crystal	symmetry	system	functional	remark	result	experiment
Mn3InN	Pm-3m	-	GGA-PBEsol	-	ρ 8.743 g/cm^3; ⟨d$_{NN}$⟩ 2.069 Å; a-axis length 3.821 Å; mean distance between the indium site and the 12 closest atoms 2.702 Å	a = 4.029 Å (295 K)
C$_{3}$MoTa$_{2}$	C2/m	+1.5% uniaxial strain parallel to [001]	r²SCAN	-	cell volume per atom 11 A^3/atom	-
TiWAl6	P4/mmm	-2.4% biaxial strain in the (001) plane, other dimensions held	GGA-PBE	-	N(E) within ~0.2 eV of E$_{F}$ 0.302 states/eV per atom; elastic strain energy 19.61 meV/atom; mean in-plane stress σ$_{∥}$ (positive = tensile) -8.903 GPa	-
Al$_{2}$Ta	Fm$\bar{3}$m	-	PET-OMat-S (machine-learned potential)	without LO-TO splitting	highest Γ-point phonon frequency 248 cm-1	-
Co$_{6}$TaW	P$\bar{6}$m2	in the ferromagnetic phase	GGA-PBEsol	doubtful	E$_{f}$ -0.2 eV atom⁻¹	-
CSi$_{9}$	I$\bar{4}$m2	-	GFN1-xTB (tight binding)	-	cell volume per atom 19 A^3/atom	-
AlGeO$_{8}$SiTa	I$\bar{4}$m2	-	HSE06@PBE	-	calculated minimum direct band gap 5.988 eV	-
ordered W$_{0.5}$Mo$_{0.5}$Se$_{2}$	-	sheet, uniaxial strain ε$_{yy}$ = -0.75%, y in-plane and ⊥ shortest lattice vector	PET-MAD-S 1.6 (machine-learned potential)	-	elastic strain energy 0.655 meV/atom; in-plane uniaxial stress (+ tensile, − compressive) -0.856 N/m	-